DFT results

Within PBEsol, Al4As3Sb [No. 25] is found to have a calculated VBM–CBM gap of 0.73 eV. Ag4TeS7 [No. 1] (+2.4% biaxial strain in the (001) plane) was studied in PBEsol, where its calculated VBM–CBM gap equals 0.96 eV. Zr2Te3SeCl4 [Cm] (+3% shear strain between [100] and [010]) was studied in HSE06 (remark: doubtful: two programs disagree under PBEsol), where its calculated VBM–CBM gap equals 1.74 eV. Within HISS, Au4SrP2 [No. 166] is found to have a calculated VBM–CBM gap of 0.00 eV. Al2GaSc3N6 [No. 156] (on the lattice of In3GaAl2N6) was studied in HSE06, where its calculated VBM–CBM gap equals 4.00 eV. alpha-iron disilicide (-0.8% biaxial strain in the (001) plane) was studied in HSE06, where its calculated VBM–CBM gap equals 0.00 eV. In experiments on unstrained FeSi2 (beta (orthorhombic), Cmce), the band gap is 0.81 eV (single crystal, 4 K, optical transmission). Within r2SCAN+D3(BJ), K2Au2SeS3 [Amm2] is found to have a calculated VBM–CBM gap of 1.20 eV. BaSrSe2O6 [R-3] (+1.5% uniaxial strain along [1-100], other dimensions held) was studied in HSE06, where its calculated VBM–CBM gap equals 5.66 eV. Ga3In3P4Sb2 [No. 156] was studied in N12, where its calculated VBM–CBM gap equals 0.00 eV. Rb2PtI6 (rubidium hexaiodoplatinate) [No. 225] was studied in TPSS, where its calculated VBM–CBM gap equals 0.69 eV. Experimentally, it has an optical gap of 1.33 eV (powder). B2NP [No. 26] (+2.4% biaxial strain in the (001) plane) was studied in r2SCAN0, where its calculated VBM–CBM gap equals 2.67 eV. Within HSE06, Mg2Cd2Hg2TeS5 [C2] (-1.5% uniaxial strain along [010]) is found to have a calculated VBM–CBM gap of 1.64 eV. As2Se3 (arsenic selenide) [No. 12] was studied in PBE0, where its calculated VBM–CBM gap equals 1.62 eV. In the lab, As2Se3 (amorphous) shows an optical gap of 1.7 eV (optical absorption edge). antifluorite Rb2O [Fm-3m] was studied in HSE06, where its calculated VBM–CBM gap equals 2.64 eV. AuCuI2 [No. 115] was studied in PBEsol, where its calculated VBM–CBM gap equals 0.22 eV. Sc2CuAgSe4 [No. 121] was studied in HSE06, where its calculated VBM–CBM gap equals 2.38 eV. Within B1WC, AlPS4 (aluminum thiophosphate) [No. 82] (+1% biaxial strain in the (001) plane) is found to have a calculated VBM–CBM gap of 3.54 eV. Ga4ZnP4S [No. 160] (+0.5% biaxial strain in the (11-20) plane) was studied in HSE12, where its calculated VBM–CBM gap equals 2.49 eV. Tl3TeBr [C2/m] was studied in r2SCAN+rVV10, where its calculated VBM–CBM gap equals 0.64 eV. BiInScO2 [No. 107] (+1.2% biaxial strain in the (001) plane) was studied in PBEsol, where its calculated VBM–CBM gap equals 0.00 eV. Within HSE06, SrZnOTe [P63mc] is found to have a calculated VBM–CBM gap of 2.82 eV. GeSiO4 [No. 20] was studied in PBEsol+U, where its calculated VBM–CBM gap equals 4.38 eV. Within TM, Ti3Sr4O10 [No. 139] (+0.5% biaxial strain in the (001) plane) is found to have a calculated VBM–CBM gap of 1.94 eV. In the lab, Ti3Sr4O10 (I4/mmm) shows a band gap of 3.39 eV (film, 49.3 nm, in the basal plane, ellipsometry and reflectivity). Ge2TeS2 [No. 9] was studied in HSE06, where its calculated VBM–CBM gap equals 2.20 eV. Within AM05, Nb6CN5 [No. 155] is found to have a calculated VBM–CBM gap of 0.00 eV. Within HSE06, Al2CuHf [No. 123] is found to have a calculated VBM–CBM gap of 0.00 eV. Sn3HfO8 [P-4m2] (at 2.5 GPa) was studied in HSE06, where its calculated VBM–CBM gap equals 4.17 eV. Within HSE06, SrHfO3 (strontium hafnate) [No. 63] (+3% biaxial strain in the (001) plane, other dimensions held) is found to have a calculated VBM–CBM gap of 4.60 eV. As measured, unstrained SrHfO3 (cubic perovskite, Pm-3m) has a band gap of 6.1 eV. Mg3BN3 (magnesium boron nitride) [No. 123] (+2% uniaxial strain along [001], other dimensions held) was studied in r²SCAN, where its calculated VBM–CBM gap equals 0.79 eV. Within rev-vdW-DF2, Ni2TiZrGe4 [No. 99] (at 15 GPa) is found to have a calculated VBM–CBM gap of 0.00 eV. TaFeTeSe2 [No. 6] was studied in HSE06+D3(BJ) (remark: not the ground state), where its calculated VBM–CBM gap equals 0.00 eV. V3HfC2N2 [No. 47] was studied in r²SCAN, where its calculated VBM–CBM gap equals 0.00 eV.